First-principles data

LDA gives Mn2B (I4/mcm) a mean atomic volume of 8 Å3/atom. In the lab, it shows a volume of 9.29 Å³/atom (diffraction).

PET-OMat-S (machine-learned potential) predicts that Pt3Ni5 (P4/mmm) has a frequency of the lowest Γ-point optical mode (negative values denote imaginary frequencies) of 59.66 cm^-1.

PBEsol predicts that Lu2Ir5B4 (Fmmm) has a bulk modulus B of 236 GPa.

r2SCAN predicts that CoPt2 (I4/mmm) has a density of states N(E) averaged over approximately E_F ± 0.2 eV of 0.694 states/eV per atom, an average v_F of 5.360 10⁵ m/s, a degree of spin polarisation around E_F of -51.97 % and a max. atomic spin moment m_s of 2.192 Bohr magnetons.

r2SCAN gives In2Ga2AsSb3 (P4mm) a density of states N(E) averaged over approximately E_F ± 0.2 eV of 0.564 states/eV per atom.

MACE-MPA-0 (machine-learned potential) predicts that ordered InAs0.5Sb0.5 (P1) has an energy difference ΔE with respect to the Pmc21 ordered configuration of 8.657 meV per atom.

r2SCAN gives Cd2LaInSi (I4mm) a density of states N(E) averaged over approximately E_F ± 0.2 eV of 0.515 states/eV per atom.

HSE06 gives YScAl2N4 (I-4m2) a crystallographic density D_x of 4.654 g/cm^3, an avg. NN distance r_NN of 2.030 Å, a length of lattice vector a of 4.544 Å, a c of 8.427 Å and a mean distance d_avg of the 2 nearest atoms from the Al site of 1.956 Å.

PBEsol+U gives FeNiF6 (R-3) a density of states N(E) averaged over approximately E_F ± 0.2 eV of 0.276 states/eV per atom, a degree of spin polarisation around E_F of 99.94 % and a max. atomic spin moment m_s of 4.287 Bohr magnetons.

PBEsol gives ordered Hf0.25Zr0.75O2 (P1) ((001) biaxial strain, ε = -0.75%) a mean atomic volume of 11 Å3/atom.

SG4 gives CsY2TlTe4 (P-6m2) a computed smallest direct gap of 1.704 eV.

LDA gives Bi2S2ICl (P3m1) (remark: doubtful: it includes the strain energy of another functional's geometry) a formation enthalpy of -0.7 eV per atom.

PBEsol predicts that YInMn2O7 (Imma) has an effective mass of electrons of 0.56 m₀.

PBEsol predicts that GeBi2Se4 (R-3m) ((0001) biaxial strain, ε = -1.6%) has an ε_⊥ (normal to the (0001) plane) of 2.093 %.

HSE06 predicts that N-Nb2O5 (C2/m) ((001) biaxial strain, ε = +1%) has a computed smallest direct gap of 3.546 eV, an elastic strain energy of 3.637 meV per atom and a mean in-plane stress σ_∥ (positive = tensile) of 4.106 GPa. Measurements on unstrained Nb2O5 (orthorhombic T-phase, Pbam) find a band gap of 3.42 eV (powder, UV-vis spectroscopy).

PBEsol gives PrNi5 (P6/mmm) (+1.6% biaxial strain in the (0001) plane) (remark: doubtful) a degree of spin polarisation around E_F of 78.88 %, a max. atomic spin moment m_s of 1.735 Bohr magnetons and an elastic strain energy of -42.05 meV per atom.